Calculated properties

orthorhombic MgO<sub>5</sub>Zr<sub>2</sub> [Cmcm] by PBEsol -> Debye temperature derived from elastic moduli 515.8 K
rhombohedral Hg<sub>3</sub>MgSeTe<sub>3</sub> [R3m], under biaxial strain of +1.6% in the (0001) plane by SOGGA -> E(ε) − E(0) 3.626 meV atom⁻¹, average in-plane stress (σ<sub>xx</sub> + σ<sub>yy</sub>)/2 (tensile > 0) 1.123 GPa
hexagonal CdNaP [P6<sub>3</sub>/mmc] by vdW-DF3-opt1 (remark: doubtful: the gap is so narrow that the bands may be inverted) -> electron band mass 0.03 m_0
tetragonal Ga<sub>3</sub>Ru<sub>2</sub> [I4/mmm], +0.75% axial strain in the [100] direction by r2SCAN+D3(BJ)-ATM+SOC -> theoretical band gap 0.00 eV
rhombohedral LaNi<sub>2</sub>Si [R-3m] by PET-OMat-S (machine-learned potential) -> V/N 17.5 Å³ per atom; vs lab value: volume 17.63 Å³/atom (293 K, diffraction)
orthorhombic Ni<sub>5</sub>Pd [Cmmm] by r2SCAN+rVV10 -> net magnetic moment μ 0.69 Bohr magnetons per atom
cubic CuInPtTi [F-43m] by PBEsol -> bulk modulus 165 GPa
monoclinic Ga<sub>3</sub>GeMg<sub>6</sub>Si<sub>2</sub> [C2] by PBEsol -> electronic density of states near the Fermi level (within about 0.4 eV) 0.233 states/eV per atom, Hill shear modulus 27.74 GPa, polycrystalline Young's modulus (Hill) 71.96 GPa, highest zone-center phonon frequency of the computed cell 329.2 1/cm, enthalpy of mixing ΔH<sub>mix</sub> from the Amm2 end members Mg<sub>2</sub>GaSi and Mg<sub>2</sub>GaGe 0.231 meV atom⁻¹, Poisson's ratio (Voigt–Reuss–Hill average) 0.297